First-principles data

PBE run on InGa2P3 [R3], at 3 GPa finished: theoretical minimum vertical band gap = 0.984 eV
HSE06 run on HfSiO4 [#109] finished: theoretical minimum vertical band gap = 5.097 eV
GW (G₀W₀@LDA) run on K2Te [#225], at p = 2 GPa finished: theoretical minimum vertical band gap = 3.914 eV
GW (G₀W₀@PBE) run on ScNbO4 [P-4m2], at 6 GPa finished: theoretical minimum vertical band gap = 3.284 eV; vs lab value: ScNbO4 (monoclinic wolframite-type, P2/c) at ambient pressure: band gap = 4.8 eV (powder, UV-vis diffuse reflectance)
PBE run on Cu2Te [C2/c] finished: theoretical minimum vertical band gap = 0.340 eV
PBEsol run on WS2 [#194], ε_biax = -2.4% in the (0001) plane finished: theoretical minimum vertical band gap = 2.260 eV; vs lab value: unstrained WS2 (P63/mmc): smallest direct gap = 1.97 eV (spectroscopic ellipsometry)
HSE06@PBE run on GeSiN2O [Cm], +3% uniaxial strain along [010] finished: theoretical minimum vertical band gap = 4.688 eV
PBEsol run on Li4TeO5 [#2], ε_biax = -4.5% in the (010) plane finished: theoretical minimum vertical band gap = 3.150 eV
PBE run on ScInS3 [Cm] finished: theoretical minimum vertical band gap = 1.113 eV
HSE03 run on Li4SiCO6 [C2] finished: theoretical minimum vertical band gap = 5.264 eV
HSE06 run on CdSnPBi [R3m] finished: theoretical minimum vertical band gap = 0.253 eV
GW (G₀W₀@PBE) run on cubic CsGeI3 [Pm-3m], on the lattice of RbGeI3 finished: theoretical minimum vertical band gap = 0.727 eV; vs lab value: unstrained CsGeI3 (R3m): band gap = 1.6 eV